Calculated properties

Crystal & Space group & System & Theory & Remark & Result & expt. \\
\hline
monoclinic manganese iron boride (MnFeB₂) & P2₁/m & - & r2SCAN meta-GGA & - & K0 234 GPa & - \\
monoclinic titanium molybdenum arsenide (TiMo₃As₄) & Pm & (101̄) surface plane & r2SCAN meta-GGA & on the first side of (10−1), O next to Ti, H to As and Ti & H₂O dissociation barrier relative to the adsorbed molecule at the r2SCAN level 0.49 eV; H₂O dissociation TS energy (r2SCAN) -0.64 eV & - \\
hexagonal barium tin oxide (BaSn₃O₄) & P6̄2c & fluorine interstitial & r2SCAN, against HSE06's band edges & - & donor CTL below the CB minimum 1.70 eV; acceptor ionization energy ΔEA from the valence band edge 0.99 eV; energy separation between the deepest defect level and the nearest band edge 0.99 eV & - \\
trigonal beryllium platinum oxide (BePt₁₇O₃₆) & P3̄m1 & - & optB86b-vdW & - & average volume per atom 11.6 Å³ per atom & - \\
Cd3Te2S & P3m1 & - & r2SCAN+rVV10 & - & shear modulus 14 GPa; modulus of elasticity 38 GPa & - \\
orthorhombic niobium rhodium silicide (Nb₃₆RhSi₂₃) & Pmm2 & - & r2SCAN meta-GGA & - & shear modulus 120 GPa; modulus of elasticity 300 GPa & - \\
orthorhombic Co1 Ge1 Na2 O4 & Pmn2₁ & - & r2SCAN+U & - & average volume per atom 13.3 Å³ per atom & Co1 Ge1 Na2 O4 (Pc): volume = 13.38 Å³/atom (diffraction) \\
cubic Hg27 S26 Te1 & F4̄3m & - & HSEsol & - & density 7.74 g/cm3; E_hull (compound itself excluded from the hull) 6 meV atom⁻¹ & - \\
Mg3Pd3Zn2 & Immm & - & r2SCAN+rVV10 & - & formation energy from the elements -0.55 eV atom⁻¹ & - \\
Ba24NiZr5O36 & P-3 & (11-20) surface, no spin & r2SCAN meta-GGA & - & VBM depth below vacuum 3.36 eV & - \\
tetragonal Nb₃Ru₄Zn intermetallic & P4/mmm & - & r2SCAN meta-GGA & - & average volume per atom 15.1 Å³ per atom & - \\
tetragonal MnCoAl₂ intermetallic & I4/mmm & - & r2SCAN meta-GGA & - & specific surface energy of the easiest face in its most favourable termination 1.71 J/m2 & - \\